DFT results

formula	symmetry	case	theory	remark	result	measured
GeBiSbTe4	R3m	two-dimensional structure, 1 layer	optB88-vdW	-	calculated lowest direct band-gap energy E_dir 0.607 eV	bulk GeBiSbTe4 (trigonal, R-3m): band gap = 0.2 eV
Ge3SiO8	Cmmm	Bi substituting for Ge (site 1 of 2), 1 in 6	optB88-vdW	-	calculated ε(lowest unoccupied) − ε(highest occupied) 0.000 eV	-
AlGaH6	Imma	-	revPBE+D3(BJ)	-	V/N 11.9 Å^3/atom	-
(100)-oriented SrBiO2Cl surface	Cmcm	5.7 Å film	r2SCAN+D3(BJ)	-	calculated VBM–CBM gap 2.86 eV	bulk SrBiO2Cl (Cmcm): band gap = 3.5 eV (powder)
VIr3	I4/mmm	neutral V-on-Ir antisite (site 1 of 2), 32-atom cell, Ir-rich	SevenNet-0 (machine-learned potential)	-	defect formation enthalpy ΔHf 1.18 eV	-
rhombohedral CsGeBr3	R3m	antimony dopant on a germanium site, 1 in 7	PET-OMat-S (machine-learned potential)	-	substitution energy 0.90 eV	-
BiInSe3	R3m	two-dimensional structure, 3 layers	r2SCAN+D4	doubtful	conduction band minimum below the vacuum level 5.71 eV	-
NaAlGe	P4/nmm	-	DFT (r2SCAN)	-	electronic DOS in a window of about ±0.4 eV centered on the Fermi energy 0.109 states/eV per atom	-
Nb2S3Te	Pmn21	sheet, 1 layer	PET-OMat-S (machine-learned potential)	doubtful: it includes the strain energy of another functional's geometry	ΔHf -0.88 eV/atom	-
GaP	-	(11-20) slab, about 8 Å thick, with N for the outermost P	PBE+D3	-	conduction band minimum below the vacuum level 4.31 eV	-
(001)-oriented GdN surface	Fm-3m	19.7 Å film	DFT-PBEsol	-	WF 2.91 eV	-
(11-20)-oriented GaAlNP surface	P3m1	5.3 Å film	hybrid DFT (HSE06)	-	conduction band minimum below the vacuum level 4.06 eV	-
InSb	-	(100) slab, about 12 Å thick, with As for the outermost Sb	DFT (r2SCAN)	-	WF 4.75 eV	-
BiSbTe3	-	two-dimensional structure	BLYP	-	conduction band minimum below the vacuum level 3.96 eV	-
PbFCl	P6_3/mmc	-	PBEsol0	-	calculated largest energy gap near the Fermi level 5.125 eV; calculated ε(lowest unoccupied) − ε(highest occupied) 5.125 eV	PbFCl (P4/nmm): band gap = 5.2 eV (single crystal, reflection spectroscopy)
Pb2TiSnO6	I4mm	-	DFT-PBEsol	-	a 5.657 Å; c-axis length 8.085 Å	-
AlGaMgS4	R3m	two-dimensional structure, 1 layer	PBE+D3(BJ)	-	energy of cleavage 0.90 J m-2	-
(010)-oriented ordered W0.5Mo0.5 surface	Cmmm	8.9 Å film	rev-vdW-DF2	-	electronic DOS in a window of about ±0.2 eV centered on the Fermi energy 0.833 states/eV per atom	-
alpha-quartz SiO2	P3221	(0001) surface, 18.4 Å film	DFT (r2SCAN)	-	calculated lowest direct band-gap energy E_dir 4.248 eV	bulk SiO2 (P42/mnm): optical gap = 8.75 eV (single crystal, 290 K, optical absorption threshold)
Sn2Ge2H	-	two-dimensional structure	DFT-PBE	-	a 4.373 Å; height difference Δz between the highest and lowest atoms 14.91 Å	-
(11-20)-oriented HfNbC2 surface	P-6m2	9.6 Å film	DFT (LDA)	-	WF 3.42 eV	-
PtPdTe4	P21/c	(001) surface, 13.3 Å film	DFT-PBEsol	-	WF 4.61 eV	-
(11-20)-oriented AuPdSn2 surface	P-3m1	4.2 Å film	DFT-PBE	-	WF 4.28 eV	-
(110)-oriented zinc-blende ZnS surface	-	7.6 Å film	WC	doubtful: it includes the strain energy of another functional's geometry	γ_surf 0.50 J m-2	-